r²SCAN+rVV10 run on ZnIn2Se3S in P1 finished: nearest neighbours (Zn–S) = 2.34 Å, nearest neighbours (Zn–Se) = 2.46 Å, nearest neighbours (In–S) = 2.49 Å
r2SCAN meta-GGA run on hillite Ca2Zn(PO4)2·2H2O finished: mean Bader basin volume (Ca) = 11.8 Å³, mean Bader basin volume (Zn) = 8.8 Å³, mean Bader basin volume (H) = 1.2 Å³, mean Bader basin volume (P) = 2.8 Å³, mean Bader basin volume (O) = 14.2 Å³
r2SCAN meta-GGA run on Gd2Zn17 in R-3m, #166 finished: net moment = 0.0 μB per atom
r2SCAN meta-GGA run on Li4RaN2 in I4_1/amd, #141 finished: field gradient Vzz (Ra) = -53.3 ×10²¹ V/m², field gradient's asymmetry (Ra) = 0.00, field gradient Vzz (N) = -1.11 ×10²¹ V/m², field gradient's asymmetry (N) = 0.92, quadrupole coupling size (N) = 0.549 MHz, highest NQR line (N) = 0.537 MHz
r2SCAN meta-GGA run on Pd3Cu2Ag in P4/mmm, #123 finished: mean interband ε2 from 800 to 2500 nm = 23
r2SCAN meta-GGA run on Ba3Sn5 in Cmcm, #63 finished: mean Bader charge (Ba) = 1.21 e, mean Bader charge (Sn) = -0.73 e
r2SCAN meta-GGA run on YMnGe3 in P63/mmc finished: volume = 19 Å³ per atom
r2SCAN meta-GGA run on AgAu8Ga6 in R-3, #148 finished: permittivity at 633 nm (ε1) = -22, permittivity at 633 nm (ε2) = 15
r²SCAN+U run on Cs2InCrF6 in Fm-3m, #225 finished: distance to the next valence band of its spin = 0.29 eV
r2SCAN meta-GGA run on Rb6Si10O23 in Amm2, #38 finished: bulk over shear modulus = 1.31, longitudinal sound speed = 5.08 km/s, transverse sound speed = 3.12 km/s, mean sound speed = 3.45 km/s, Debye temperature = 409 K, minimum lattice thermal conductivity = 1.0 W/(m K)
r2SCAN meta-GGA run on ordered Mg0.5Zn0.5SO4 in P2_1/c, #14 finished: hole mass (at 8° from a) = 2.8 m_e, hole mass (along b) = 3.0 m_e, hole mass (at 8° from the normal to the ab plane) = 9.4 m_e
r2SCAN meta-GGA run on ordered LaMg0.5Zn1.5Pt in Cm, #8 finished: nearest neighbours (Pt–Zn) = 2.65 Å, nearest neighbours (Mg–Pt) = 2.71 Å, nearest neighbours (La–Pt) = 2.87 Å
HSE06 hybrid DFT run on Sb10Se3 in R-3m, #166 finished: calculated band gap = 0.0 eV
r²SCAN+U run on LaMnO3 in R-3c, #167 finished: volume = 12 Å³ per atom [measured: volume = 11.60 Å³/atom (diffraction)]
r2SCAN meta-GGA run on RbSO4F in P-1 finished: volume = 15 Å³ per atom
r²SCAN+rVV10 run on NaAu(CN3S2)2·3H2O in P-1, #2 finished: bulk modulus = 19 GPa
r2SCAN meta-GGA run on LaPdSn5 in P4/mmm, #123 finished: electrons per atom (filled shells, Sn 5s) = 1.5, band centre from the Fermi level (filled shells, Sn 5s) = -7.23 eV, electrons per atom (filled shells, Sn 5p) = 2.4, band centre from the Fermi level (filled shells, Sn 5p) = -3.20 eV
r2SCAN meta-GGA run on Ca3GaSi3 in Imm2, #44 finished: shear modulus = 42.5 GPa, Young's modulus = 103 GPa, Poisson ratio = 0.21, density = 2.84 g/cm³, hydrostatic bulk modulus = 57.7 GPa, universal anisotropy index = 0.19
r2SCAN meta-GGA run on MgPdPtZn in I-4m2, #119 finished: reflectance (450 nm) = 54 %, reflectance (550 nm) = 60 %, reflectance (633 nm) = 65 %, reflectance (650 nm) = 66 %
r2SCAN meta-GGA run on MgHfFe4 in F-43m, #216 finished: net moment = 1.4 μB per atom
r²SCAN+rVV10 run on Li3SmTb2Te6 in C2/m, #12 finished: volume = 29 Å³ per atom
r2SCAN meta-GGA run on SrCaNi2 in Amm2 finished: electrons per atom (filled shells, Ni 3d) = 9.1, band centre from the Fermi level (filled shells, Ni 3d) = -1.60 eV
r2SCAN meta-GGA run on MgRhP in Pnma, #62 finished: mean Bader basin volume (Mg) = 5.5 Å³, mean Bader basin volume (Rh) = 19.4 Å³, mean Bader basin volume (P) = 19.3 Å³
GW (G0W0@r²SCAN) run on KYO2 in R-3m, #166 finished: calculated least direct gap = 6.51 eV, quasiparticle weight at valence top = 0.77, quasiparticle weight at conduction bottom = 0.85, calculated band gap with spin-orbit coupling = 6.49 eV, calculated least direct gap with spin-orbit coupling = 6.49 eV
r2SCAN meta-GGA run on La3Au2Ge2 in C2/m, #12 finished: energy of formation = -0.9 eV per atom
r²SCAN+U run on Sr3LaFe4O12 in Im-3m, #229 finished: interband ε2 (3 eV) = 6.5, interband ε2 (5 eV) = 1.1
r²SCAN+U run on NiInO3 in Pnma, #62 finished: field gradient Vzz (Ni) = 0.55 ×10²¹ V/m², field gradient's asymmetry (Ni) = 0.72, quadrupole coupling size (Ni) = 2.15 MHz, highest NQR line (Ni) = 1.17 MHz, field gradient Vzz (In) = -8.31 ×10²¹ V/m², field gradient's asymmetry (In) = 0.95
r²SCAN+U run on Mn2ThO6 in C2/m, #12 finished: electron density of states mass = 2.9 m_e, effective density of conduction states at 300 K = 1.2e+20 per cm³, distance to the next conduction band of its spin = 0.36 eV, hole mass = 3.1 m_e, hole density of states mass = 8.0 m_e, effective density of valence states at 300 K = 5.7e+20 per cm³
r2SCAN meta-GGA run on BaPt4As6 in C2/c, #15 finished: distance to the next valence band = 0.32 eV
r2SCAN meta-GGA run on Mn2ZnN in Cmcm finished: elastic constant (C11) = 214 GPa, elastic constant (C12) = 52.1 GPa, elastic constant (C13) = 37.7 GPa, elastic constant (C22) = 226 GPa, elastic constant (C23) = 40.1 GPa, elastic constant (C33) = 215 GPa
r2SCAN meta-GGA run on RuIr8 in I4/mmm, #139 finished: elastic constant (C11) = 724 GPa, elastic constant (C12) = 157 GPa, elastic constant (C13) = 246 GPa, elastic constant (C33) = 636 GPa, elastic constant (C44) = 285 GPa, elastic constant (C66) = 194 GPa
r2SCAN meta-GGA run on BaMgZn2Al2 in P-3m1, #164 finished: absorption of a small sphere in water (400 to 700 nm) = 11 μm²/μm³, absorption of a small sphere in water (700 to 1350 nm) = 4.7 μm²/μm³